- tetragonal ThOSe [P4/nmm, #129], structure relaxed at the r²SCAN level: HSE06 calculated band gap 1.63 eV; vs experiment: band gap = 1.65 eV (single crystal, single-crystal optical absorption)
- SrMg3SiN4 [I41/a], on the r2SCAN structure: G0W0 from PBE calculated band gap 4.02 eV; vs experiment: band gap = 3.9 eV (approximate)
- zircon-type LuVO4 [I41/amd, #141], structure relaxed at the r²SCAN level: r2SCANh calculated band gap 4.19 eV; vs experiment: band gap = 3.79 eV (normal-incidence reflectance maximum)
- trigonal BaCu2GeS4 [P3121, #152]: HSEsol calculated band gap 2.50 eV; vs experiment: band gap = 2.47 eV (powder)
- tetragonal perovskite BaTiO3, structure relaxed at the r²SCAN level: LC-ωPBE calculated band gap 8.60 eV; vs experiment: band gap = 3.3 eV (n-type)
- Ba3Zr2S7 [P42/mnm]: r2SCAN+rVV10 calculated band gap 1.09 eV; vs experiment: band gap = 1.28 eV (single crystal, 295 K, photoluminescence peak)
- monoclinic NaSmP2S6 [P21/c, #14]: r2SCAN+rVV10 (remark: 4f levels left out) calculated band gap 3.11 eV
- orthorhombic Rh2S3 [Pbcn, #60]: B3LYP calculated band gap 1.52 eV; vs experiment: band gap = 0.8 eV (300 K, thermal activation)
- monoclinic RbBiGeS4 [P21/c, #14]: HSE06 calculated band gap 2.93 eV; vs experiment: RbBiGeS4 (monoclinic): band gap = 2.23 eV
- monoclinic Tl2Hg3Se4 [C2/c, #15], structure relaxed with r2SCAN+rVV10: r2SCAN0 calculated band gap 2.61 eV; vs experiment: optical gap = 1.57 eV (at an unstated temperature)
- orthorhombic CsDyZnTe3 [Cmcm, #63], structure relaxed with r2SCAN+rVV10: r2SCANh (remark: 4f levels left out) calculated band gap 2.21 eV; vs experiment: band gap = 2.12 eV (orthorhombic, approximate)
- BaGa4Se7 [Pc], on the r2SCAN+rVV10 structure: B3LYP calculated band gap 2.89 eV; vs experiment: band gap = 2.64 eV
- chalcopyrite CuAlS2, structure relaxed at the r²SCAN level: CAM-B3LYP calculated band gap 6.11 eV; vs experiment: band gap = 3.45 eV
- calcite-type MnCO3: r2SCANh calculated band gap 4.86 eV
- hexagonal perovskite Ba5Nb4O15: r2SCANh calculated band gap 4.05 eV; vs experiment: band gap = 3.85 eV (layered perovskite)
- sylvite (KCl): BLYP calculated band gap 4.89 eV; vs experiment: band gap = 8.4 eV (rocksalt)
- zero-dimensional perovskite Cs4PbBr6 [R-3c, #167], structure relaxed with r2SCAN+rVV10: CAM-B3LYP calculated band gap 7.42 eV; vs experiment: optical gap = 3.6 eV (powder, 295 K, diffuse reflectance)
- orthorhombic TbScO3 [Pnma, #62]: revPBE (remark: 4f levels left out) calculated band gap 4.49 eV; vs experiment: TbScO3 (Pnma): optical gap = 5.61 eV (extrapolated as a direct edge, at an unstated temperature, by spectroscopic ellipsometry, on a film)
- perovskite YTiO3: BEEF-vdW calculated band gap 0.00 eV; vs experiment: band gap = 0.6 eV (single crystal, 4 K, absorption onset)
- CdMoTeO6 [P-421m]: optB86b-vdW calculated band gap 3.00 eV; vs experiment: band gap = 3.59 eV (tetragonal)
- monoclinic BaIn2O4 [P21/c, #14]: HSE06 calculated band gap 2.80 eV; vs experiment: band gap = 2.8 eV (monoclinic, powder, diffuse reflectance)
- La3Te4 [I-43d], on the HSE06 structure: HSE06 with spin-orbit coupling calculated band gap 0.00 eV
- melilite-type Sr2CdGe2OS6: HSEsol calculated band gap 3.60 eV; vs experiment: band gap = 3.62 eV (tetragonal)
- cervantite (SbO2): PBE calculated band gap 1.91 eV; vs experiment: band gap = 3.26 eV (powder, UV-vis absorption at room temperature)